Calculated properties

SevenNet-0 (machine-learned potential) run on tetragonal intermetallic Hg4Ag5 (I4/mmm) finished: compression modulus = 62 GPa
r²SCAN+D3(BJ) run on triclinic C30H36Br2N2O4 (P-1), at 1.5 GPa finished: calculated minimum direct band gap = 1.886 eV
r2SCAN run on monoclinic SrGe3Te4 (Pm) (remark: doubtful) finished: me* = 0.27 m0
HSEsol run on hexagonal intermetallic Zr6RuIn2 (P-62m) finished: compression modulus = 112 GPa
rev-vdW-DF2 run on Mo2NbSe2Te4 (P3m1) finished: near-Fermi-level density of states (DOS, window half-width ≈ 0.2 eV) = 0.538 states/eV per atom
optPBE-vdW run on hexagonal TiNiGe (titanium nickel germanide) (P-62m), +0.8% biaxial strain in the (10-10) plane finished: V/N = 14.3 Å³/atom
PBEsol run on tetragonal NaGaTe2 (sodium gallium telluride) (P-4m2) finished: calculated minimum direct band gap = 0.389 eV
GFN1-xTB (tight binding) run on CSi5 (R32) finished: Hill shear modulus = 53.74 GPa, aggregate Young's modulus Y (VRH) = 137.7 GPa, C11 = 182.1 GPa, C12 = 72.36 GPa, C13 = 58.95 GPa, C33 = 200.9 GPa
HSE12s run on GdTaO4 (P2/c) finished: V/N = 12.5 Å³/atom [observed: volume 12.61 Å³/atom (diffraction)]
PBEsol+SOC run on tetragonal HfVO4 (hafnium vanadium oxide) (P-421m), on the lattice of HfNbO4 finished: net spin moment = 0.17 μ_B/atom
PET-MAD-S 1.6 (machine-learned potential) run on Na2CdSiSe4 (I-42m) finished: C44 = 1.30 GPa, Hill-averaged Poisson ratio = 0.419
PBEsol run on monoclinic intermetallic Pt7In3 (C2/m) finished: near-Fermi-level density of states (DOS, window half-width ≈ 0.2 eV) = 0.557 states/eV per atom
HSE06 run on trigonal ZnPb5Se3Te3 (P3m1) finished: calculated minimum direct band gap = 1.131 eV
HSE06+D3 run on triclinic C8H10N2O6 (P1) finished: V/N = 9.1 Å³/atom [observed: volume 9.63 Å³/atom (293 K, diffraction)]
HSE06 run on In2Al2NAs3 (Pmm2), +2% uniaxial strain along [001], other dimensions held finished: calculated energy gap = 0.00 eV
PBEsol run on tetragonal intermetallic Li8Sn (I4/mmm) finished: V/N = 18.8 Å³/atom